Simulation summary

compound & space group & case & experiment & theory & remark & result \\
\hline
ZnVF6 & P312, trigonal & - & - & DFT-r2SCAN & - & E_form -2.90 eV per atom \\
Hf3NiN & Cmcm, orthorhombic & - & - & optPBE-vdW & - & volume per atom 15.7 Å3/atom \\
Ti2VC3 & Immm, orthorhombic & - & - & DFT-r2SCAN & - & E_form -0.90 eV per atom \\
ScKTe2 & R3m, rhombohedral & - & - & DFT-r2SCAN & - & volume per atom 36.0 Å3/atom \\
PbRuTeO6 & P312, trigonal & under biaxial strain of +2% in the (0001) plane & - & DFT-r2SCAN & without LO-TO splitting & highest-frequency Γ mode without LO–TO splitting 645 1/cm \\
CdSnTeO6 & P312, trigonal & - & - & DFT-PBEsol & - & C33 125.3 GPa; C44 32.84 GPa; ν (Hill average) 0.325; longitudinal sound speed in the polycrystalline material 5.275 km s⁻¹; v_t (polycrystal) 2.684 km s⁻¹; Debye temperature from elastic constants 381.6 K \\
Al2S3 & R-3, rhombohedral & - & Al2S3 (P61): band gap = 4.1 eV & r2SCAN-L & - & calculated minimum direct band gap 2.721 eV \\
InGa2PSb2 & P3m1, trigonal & - & - & rMS-RPBEl & - & volume per atom 28.3 Å3/atom \\
LiIrTe2 & P-3m1, trigonal & applied [11-20]–[1-100] shear of +6.75% & - & DFT-r2SCAN & - & average nearest-neighbor distance 2.726 Å; shortest Li–neighbor distance in the first coordination shell 2.902 Å; longest center-to-vertex distance in the Li coordination polyhedron 3.018 Å \\
InB5P3Sb3 & P3m1, trigonal & - & - & DFT-PBEsol & - & average DOS within approximately ±0.4 eV of the Fermi level 0.157 states/eV per atom; C11 185.0 GPa; C12 80.78 GPa; C13 15.96 GPa; C33 99.41 GPa; C44 -10.80 GPa \\
K2NaLiTe2 & P-4m2, tetragonal & - & - & PET-MAD-S 1.6 (machine-learned potential) & - & lowest q = 0 optical phonon frequency ν_opt (minus sign if imaginary) 59.27 1/cm \\
In2SnO5 & Cmcm, orthorhombic & - & - & DFT-r2SCAN & - & calculated E_g 1.99 eV \\
NiCu3 & P4/mmm & - & - & r2SCAN+rVV10 & - & average DOS within approximately ±0.2 eV of the Fermi level 0.530 states/eV per atom; ⟨v_F⟩ 5.312 10⁵ m/s; directionally averaged bare plasma frequency 6.620 eV; basal-plane Drude plasma energy ħω_p 6.657 eV; ħω_p,c 6.545 eV; direction-averaged resistivity scaling figure of merit (ρ_0λ) 7.025 10⁻¹⁶ Ω m² \\
La2CCl & R-3m, rhombohedral & - & volume = 23.54 Å³/atom (diffraction) & HSE03+SOC & - & volume per atom 23.6 Å3/atom \\
W2TaMo3 & P4mm, tetragonal & - & - & DFT-r2SCAN & - & ρλ figure of merit for c-axis transport 8.983 10⁻¹⁶ Ω m² \\
In3AlP3As & Cm & - & - & DFT-r2SCAN & - & lowest q = 0 optical phonon frequency ν_opt (minus sign if imaginary) 52.29 1/cm \\